Crystal, Symmetry, Case, Functional, Remark, Result, lab value
Pd3CuIn2, P-3m1, -, PBEsol, -, formation enthalpy -0.4 eV atom⁻¹, -
Li2SeO4, R-3, "temperature: 300, mass of: Se, mass: 21.0", "Boltzmann equation in r2SCAN, with Se's mass set to 21", -, "relative coherence contribution to the lattice thermal conductivity at room temperature (BTE, r2SCAN, one element's mass changed) 14 %; r2SCAN BTE 4ph share of heat-carrying phonon scattering at room temperature with mass substitution on one element 21 %; phonon MFP at 50% κ_L accumulation at room temperature from the r2SCAN BTE with the atomic mass of one element modified 40.3 nm", -
spinel CdSc2Se4, -, "temperature: 300, grain: 50", "Boltzmann equation in PET-MAD, on a structure that the potential relaxed and DFT didn't", -, "directionally averaged lattice contribution to the thermal conductivity at room temperature (MLFF + BTE) 4.92 W m-1 K-1; largest principal value of the lattice thermal conductivity tensor at room temperature (machine learning interatomic potential, phonon BTE) 4.92 W m-1 K-1; smallest eigenvalue of κ_lat (ML potential, phonon BTE, T = 300 K) 4.92 W m-1 K-1; MLIP-based Boltzmann-transport lattice thermal conductivity anisotropy (highest/lowest direction) at room temperature 1.00; Tr(κ_L)/3 of the isotope-pure crystal at room temperature from the phonon Boltzmann equation with an ML interatomic potential 4.98 W m-1 K-1; average phonon linewidth-to-frequency ratio at room temperature from the Boltzmann transport equation with a machine-learned interatomic potential 1.5 %", -
Li2RhGe, F-43m, -, anisotropic Eliashberg theory in PBEsol, -, anisotropic Eliashberg T_c 0.7 K, -
YNi2ScO6, R3, -, r2SCAN+U, -, mean atomic volume 11 Å^3/atom, -
Ta5Mo2Re, P4/mmm, -, PBEsol, -, electron-phonon resistivity at 300 K 6 μΩ cm, -
AgBaO2, Cmcm, -, "r2SCAN+rVV10, for the best-conducting or the mean polarisation", -, "interband onset energy (interband ε₂ = 1, best-conducting or average polarisation) 2.93 eV; lowest plasmon energy for the most conductive or the average polarisation 2.62 eV", -
Sn(TeO3)2, P21, -, r2SCAN, -, mean atomic volume 16 Å^3/atom, -
MgZrS2, P63/mmc, -, r2SCAN, without LO-TO splitting, ω_max(Γ) 421 cm^-1, -
ScAlGe, Cmcm, -, r2SCAN, -, r2SCAN resistivity of a square wire of width 8 nm at room temperature 31.1 μΩ cm, -
KAgCdAs4, I-4m2, -, r2SCAN, -, formation enthalpy -0.1 eV atom⁻¹, -
T2-MgAl2C2, P-3m1, -, r2SCAN, -, crystallographic density D_x 2.98 g/cc; energy relative to competing phases -35 meV atom⁻¹; cohesive energy of the solid 5.01 eV atom⁻¹, -
Li5AsS4Cl2, Amm2, -, r2SCAN, -, crystallographic density D_x 2.24 g/cc; energy relative to competing phases 13 meV atom⁻¹; cohesive energy of the solid 3.41 eV atom⁻¹, -
BaHf4S8, R-3m, -, r2SCAN, -, formation enthalpy -1.9 eV atom⁻¹, -
Er2OS2, P21/c, -, r2SCAN, -, LTC in the direction of easiest heat flow at room temperature from the phonon Boltzmann equation at the r2SCAN level 4.29 W m-1 K-1; phonon MFP at 50% of cumulative κ_L at room temperature from the Boltzmann transport equation with r2SCAN 44.1 nm; r2SCAN-BTE orientationally averaged lattice thermal conductivity at room temperature in the isotopically pure limit 3.79 W m-1 K-1; four-phonon (4ph) share of scattering among the phonons responsible for heat transport at room temperature from the Peierls–Boltzmann equation in r2SCAN 4 %, -
Pt4Ag4Cd, I4/mmm, -, PBE, -, net magnetic moment μ 0.0 μ_B/atom, -
K3Au3Bi2, R-3m, -, r2SCAN+rVV10, -, formation enthalpy -0.4 eV atom⁻¹, -
Pa3Sb4, I-43d, -, r2SCAN, -, crystallographic density D_x 10.04 g/cc; energy relative to competing phases -48 meV atom⁻¹; cohesive energy of the solid 4.85 eV atom⁻¹; total density of states (TDOS) at E_F 1.42 per eV per atom, -
TlBe2(BO3)F2, R32, -, r2SCAN, -, mean atomic volume 12 Å^3/atom, "volume = 12.60 Å³/atom (293 K, diffraction)"
AcAg, Pm-3m, -, "phonons alone in r2SCAN, at 300 K", -, r2SCAN electron mean free path at room temperature 8.0 nm, -
Mg3Pd3SnSb2, I-4m2, "wavelength: 633, thickness: 10", "PBEsol, for the best-conducting or the mean polarisation", -, lowest plasmon energy for the most conductive or the average polarisation 2.16 eV, -
Li8ThO6, R-3, -, r2SCAN, -, electron effective mass for density of states calculations 0.70 m₀; lightest principal electron mass 0.71 m₀; largest principal value of the conduction-band effective mass tensor 0.72 m₀; CB to CB+1 separation ΔE at the CBM k-point 1.08 eV; hole density-of-states effective mass 7.56 m₀; effective hole mass m_h* along the direction of smallest mass 2.91 m₀, -
CaAgSb, P63mc, -, r2SCAN+rVV10, -, calculated band gap 0.4 eV, -
ZnInGaSe4, I-4, -, G0W0 from r2SCAN, -, "lowest direct E_g^QP (G0W0 from r2SCAN) 2.29 eV; E_g,dir − E_g (G0W0 on r2SCAN) 0.00 eV", -
PdInGaTe4, I-4, -, r2SCAN, -, high-frequency dielectric constant 11.76, -
O3-NaScO2, R-3m, -, r2SCAN, -, high-frequency dielectric constant 3.56; min. optical phonon freq. (Γ point) 172 cm^-1; highest zone-centre vibrational frequency including the LO shift 659 cm^-1; average frequency ω_avg of the polar lattice vibrations 305 cm^-1, -
Sr3TeO4Br2, Amm2, -, "r2SCAN, static, by perturbation theory", -, maximum static nonlinear optical coefficient d over all directions for parallel polarisations 1.85 pm/V; d_powder(ω = 0) 1.50 pm/V, -
BaAgGe, P63/mmc, -, r2SCAN, -, mean atomic volume 29 Å^3/atom, -
CsBiBr2F2, P4/mmm, -, r2SCAN, -, calculated band gap 3.3 eV, -
BaTeO3, P21/m, -, HSE06, -, mean atomic volume 19 Å^3/atom, volume = 18.76 Å³/atom (diffraction)
La3Cu4P4O2, I4/mmm, -, r2SCAN, -, formation enthalpy -1.6 eV atom⁻¹, -
PbSiO4, I41/amd, -, HSE06, -, calculated lowest direct bandgap 1.93 eV; calculated E_gap with SO coupling 1.96 eV, -